PBEsol gives tetragonal Rh2CuSn (P4/mmm) a theoretical band gap of 0.00 eV.

PBEsol gives CdAs2PbO6 (R3) a conduction-band effective mass of 1.16 m_0.

r2SCAN+rVV10 gives monoclinic VSn2Se4Te2 (C2/m) (remark: not the ground state) an electronic DOS in a window of about ±0.2 eV centered on the Fermi energy of 0.586 states/eV per atom, a spin polarisation in the vicinity of the Fermi level of 35.77 % and a maximum local spin moment of 1.837 Bohr magnetons.

PET-MAD-S 1.6 (machine-learned potential) gives orthorhombic HfMo2N2 (Immm) (remark: without LO-TO splitting) a top zone-centre optical mode of 574 cm-1.

HSE06 gives hexagonal CaNi3Zn2 (P6/mmm) a theoretical band gap of 0.00 eV.

HSE06 predicts that wurtzite-stannite MnCu2SiS4 has a magnetic moment of 0.62 μB/atom.

LDA gives trigonal InAlBSb3 (P3m1) a bulk modulus B0 of 59 GPa.

PBEsol predicts that tetragonal In2CS (I-42d) has a C13 of 70.28 GPa, a C33 of 114.5 GPa, a C44 of 53.39 GPa, a Poisson's ratio (Hill) of 0.308, a speed of sound (longitudinal, polycrystalline) of 4.947 km/s and a shear sound speed (polycrystalline) of 2.605 km/s.

PBEsol+D3(BJ) gives trigonal Si2CGe (P3m1) a theoretical band gap of 0.00 eV.

r2SCAN predicts that orthorhombic NiCuAl (Cmcm) (-1.2% biaxial strain in the (010) plane) has a maximum first-shell Ni–neighbour separation r_max of 3.029 Å and a strain perpendicular to the (010) plane of 0.927 %.

WC gives hexagonal Ag5Pd (P-62m) an electronic DOS in a window of about ±0.2 eV centered on the Fermi energy of 0.293 states/eV per atom.

SevenNet-l3i5+D3(BJ) (machine-learned potential) gives Cs2MgH4 (I4/mmm) a lowest zone-center optical phonon frequency (negative if imaginary) of -236.2 cm-1.

optB88-vdW gives rhombohedral Lu2CCl2 (R-3m) (at 3 GPa) an average volume per atom of 19.1 Å³ per atom.

r2SCAN predicts that AgBi2PO6 (P2/m) has a conduction-band effective mass of 1.58 m_0.

LDA predicts that tetragonal HfNbRuZn (I4/mmm) (+3.38% shear strain between [001] and [110]) has a theoretical band gap of 0.00 eV.

BLYP gives hexagonal VSe (P6_3/mmc) (remark: not the ground state) a magnetic moment of 1.45 μB/atom.

r2SCAN+rVV10 predicts that rhombohedral AgInSe2 (R-3m) (-1.5% uniaxial strain along [1-100]) has an average volume per atom of 22.1 Å³ per atom. In the lab, unstrained AgInSe2 (I-42d) shows a volume of 27.27 Å³/atom (diffraction).

r2SCAN predicts that NbCoMo4 (Cmmm) (on the lattice of NbWMo4) has a magnetic moment of 0.40 μB/atom.

PBEsol predicts that BaCdCu2P2 (P-3m1) has a lowest zone-center optical phonon frequency (negative if imaginary) of 83.86 cm-1.

PBEsol gives trigonal AgAlS2 (P3m1) (+1.5% biaxial strain in the (11-20) plane, other dimensions held) an avg. NN distance rNN of 2.415 Å, a minimum distance from Ag to its nearest neighbors of 2.423 Å and a maximum first-shell Ag–neighbour separation r_max of 2.706 Å.

PBEsol gives In3Ga2N5 (R3m) a formation enthalpy of -0.15 eV per atom.

r2SCAN+D3(BJ)-ATM predicts that CaNb2O6 (C2/m) (+1% biaxial strain in the (001) plane, other dimensions held) has a ⟨ε∞⟩ of 3.935 and a n∞ (orientational average) of 1.984. When CaNb2O6 (fersmite, Pbcn) is measured, the refractive index is 2.07 (at 589 nm, least principal value, natural mineral, about 6 wt% rare-earth oxides and 2 wt% TiO2).

PET-OMat-S+D3(BJ) (machine-learned potential) predicts that trigonal Ba3Ga2WO9 (P-3m1) has a Voigt–Reuss–Hill shear modulus of 57.23 GPa, a Hill-averaged Young's modulus of 150.3 GPa, a C11 of 245.1 GPa, a C12 of 91.76 GPa, a C13 of 62.99 GPa and a C33 of 278.9 GPa.

PBEsol gives orthorhombic Li2MgCl2Br2 (Cmmm) a Debye temperature (elastic) of 254.4 K.